First-principles data

CdSn₅O₆ in Pm, N at the O position (N(O)) (site 3 of 6), 8.33% N / PBE+D3(BJ) / density of states within about 0.4 eV of the Fermi energy 0.129 states/eV per atom
Al₂In₃GaSe₆, two-dimensional (2D) nanosheet / DFT-PBEsol / mixing enthalpy ΔH_mix with respect to In₅GaSe₆ and Al₅GaSe₆ in the same 2D structure -6.793 meV atom⁻¹
half-Heusler NiMnSb, (110)-oriented surface, 6.2 Å film / DFT-r2SCAN (remark: doubtful: it includes the strain energy of another functional's geometry) / specific surface energy 1.3 J/m^2
Ni₂SeS in P6̄m2, (112̄0)-oriented surface, 7.1 Å film / DFT-PBEsol (remark: doubtful: it includes the strain energy of another functional's geometry) / specific surface energy 0.5 J/m^2
HfSnZrTiS₈ in P2/m / rev-vdW-DF2 (remark: doubtful: it includes the strain energy of another functional's geometry) / ΔE_mix vs. P2/m Hf₂ZrTiS₈ and P2/m Sn₂ZrTiS₈ -5.488 meV atom⁻¹
MoSSe in P3̄m1, two-dimensional (2D) nanosheet, 2 layers / HSE06@PBE / CBM depth below vacuum 4.2 eV
monoclinic hafnium(IV) oxide, neutral Hf vacancy defect (Vac(Hf)), 24-atom cell / AM05 / theoretical largest energy gap near the Fermi level 3.745 eV / theoretical energy gap between occupied and unoccupied states 0.000 eV; vs observed: undoped HfO2 (P21/c): band gap = 5.9 eV
CaCrO4 in I41/amd / DFT-PBE / ε(0) 9
titanium disilicide in Immm, (010)-oriented surface, 15.4 Å film / RPBE / work function φ 4.2 eV; vs observed: TiSi2 (Fddd): work function = 3.95 eV
WMoGeSi₃ in P4mm / MACE-MPA-0 (machine-learned potential) / atomic volume 14 Å3/atom
fluorite-type cobalt disilicide, (111)-oriented surface, 15.3 Å film / WC (remark: doubtful: it includes the strain energy of another functional's geometry) / specific surface energy 1.7 J/m^2
trigonal Te in P3121, (0001) surface, 4.0 Å film / LAK (remark: doubtful: it includes the strain energy of another functional's geometry) / specific surface energy 0.5 J/m^2
ScTaRu2 in Fm-3m, (110) surface, 8.9 Å film / DFT-PBEsol / specific surface energy 2.6 J/m^2
ZrSnS₄ in P3m1, I at the S position (I(S)) (site 3 of 8), 1 in 24 / PBE+D3(BJ) / substitutional energy 0.5 eV
LaZnSbO in P4/nmm, (100)-oriented surface, 4.2 Å film / HSEsol / theoretical Eg^dir 1.252 eV
Pt₂GeSi in P2₁/m / r2SCAN+rVV10 / density of states within about 0.2 eV of the Fermi energy 0.228 states/eV per atom